Calculated properties

According to DFT-HSE06, ordered Si0.5Ge0.5 [No. 44] (+1% biaxial strain in the (010) plane) has a calculated E_gap of 1.05 eV. In the lab, Si0.5Ge0.5 (alloy, amorphous) shows an optical gap of 1.43 eV (film, hydrogenated a-Si,Ge:H, about 50 at.% Ge, magnetron sputtered, Tauc plot).
At the DFT-r2SCAN level, Ca3Hf3Ge2C2 [No. 115] shows a calculated E_gap of 0.00 eV.
According to HSE03, K2NiF4-type dicalcium germanate has a calculated E_gap of 4.78 eV.
According to B3LYP, Sc2BN3 [No. 156] has a calculated E_gap of 3.33 eV.
At the PBE+D3(BJ) level, diarsenic triselenide (As2Se3) [No. 12] (-2% biaxial strain in the (100) plane) shows a calculated E_gap of 0.40 eV. When unstrained As2Se3 (amorphous) is measured, the optical gap is 1.76 eV (Tauc plot).
According to DFT-PBE, Cd4PTe2Br [No. 25] has a calculated E_gap of 0.25 eV.
At the DFT-PBEsol level, Cr3O [No. 163] (+2.4% uniaxial strain along [0001]) shows a calculated E_gap of 0.00 eV.
At the r²SCAN0 level, GeTiO4 [Cmmm] (on the lattice of GeSiO4) shows a calculated E_gap of 4.30 eV.
At the vdW-DF2 level, In4PSb3 [P3m1] (-0.8% biaxial strain in the (0001) plane) shows a calculated E_gap of 0.00 eV.
At the PBE+SOC level, LiAg3Cl2Br2 [No. 99] (+1% uniaxial strain along [100]) shows a calculated E_gap of 1.05 eV.
According to WC, TaVS5 [No. 10] has a calculated E_gap of 0.00 eV.
At the HSE06+D3(BJ)-ATM level, monoclinic zirconium(IV) oxide shows a calculated E_gap of 5.19 eV. When it is measured, the band gap is 5.5 eV.
At the DFT (LDA) level, GaAlO3 [Cm] shows a calculated E_gap of 3.20 eV. In experiments on GaAlO3 (alloy, R-3c), the band gap is 6.45 eV (film, XPS energy-loss onset).
At the DFT-r2SCAN level, Nb2Mo2Se5Te3 [No. 6] shows a calculated E_gap of 0.00 eV.
According to DFT-r2SCAN, SnO2 [C2221] has a calculated E_gap of 2.81 eV. In the lab, SnO2 (phase not stated) shows a band gap of 3.6 eV (macroscopic bulk).
At the DFT-HSE06 level, a sheet of CdTiCl6 (+1.6% biaxial strain in its plane) shows a calculated E_gap of 3.37 eV.
According to PBE0, Al2CS [No. 160] (+2% uniaxial strain along [11-20]) has a calculated E_gap of 2.25 eV.
At the DFT-PBE level, lithium hexafluorostannate (Li2SnF6) [No. 162] (+1% uniaxial strain along [11-20], other dimensions held) shows a calculated E_gap of 5.04 eV.
At the GW (G0W0 from PBE) level, ordered In0.5Al0.5Sb [No. 156] shows a calculated E_gap of 0.94 eV.
At the DFT-PBEsol level, VSn2S3Se3 [P3m1] shows a calculated E_gap of 0.00 eV.
According to HSEsol, rubidium hexachlorotellurate(IV) (Rb2TeCl6) [No. 225] (at 1 GPa) has a calculated E_gap of 3.04 eV. In the lab, Rb2TeCl6 (Fm-3m) at ambient pressure shows an optical gap of 2.38 eV (300 K, diffuse reflectance).
According to HSE06@PBE, ordered GeS0.25Se0.75 [No. 9] has a calculated E_gap of 1.18 eV. When GeS0.25Se0.75 (alloy, Pnma) is measured, the band gap is 1.27 eV (nanostructure, diffuse reflectance).
According to HSE06+D3(BJ), dimagnesium silicate (Mg2SiO4) [No. 164] has a calculated E_gap of 6.59 eV. In experiments on Mg2SiO4 (forsterite, Pnma), the band gap is 8.7 eV (300 K, normal-incidence specular reflectance).
At the DFT (LDA) level, Ga2AlAs3 [Cc] shows a calculated E_gap of 0.76 eV.
According to optB88-vdW, Fe2GaAs [P21] (+1% biaxial strain in the (001) plane) has a calculated E_gap of 0.00 eV.
At the DFT-HSE06 level, Re2SSe2Te [No. 156] shows a calculated E_gap of 0.00 eV.
At the GW (G0W0 from LDA) level, ordered Sn0.5Ge0.5O2 [No. 65] shows a calculated E_gap of 2.30 eV.
According to MS2, ordered GaTe0.75S0.25 [No. 156] (-1% biaxial strain in the (0001) plane) has a calculated E_gap of 0.68 eV.
At the PW91 level, hexagonal tungsten silicide (+1.6% biaxial strain in the (0001) plane) shows a calculated E_gap of 0.00 eV. Measurements on WSi2 (hexagonal, P6222) find a band gap of 0.4 eV (film, from temperature dependence of resistivity, resistivity versus temperature).
According to RPBE, B2 CoTi [No. 221] has a calculated E_gap of 0.00 eV. In experiments on it, the band gap is 0 eV (a metal, no gap).
According to HSE06@PBE, B2 NaCl [Pm-3m] has a calculated E_gap of 5.21 eV. Experimentally, NaCl (phase not stated) has a band gap of 8.5 eV (approximate, exciton absorption not clearly separated, optical absorption).
At the GW (G0W0 from PBE) level, rutile hafnium(IV) oxide shows a calculated E_gap of 5.49 eV. In the lab, HfO2 (amorphous) shows a band gap of 5.7 eV (electron energy loss spectroscopy).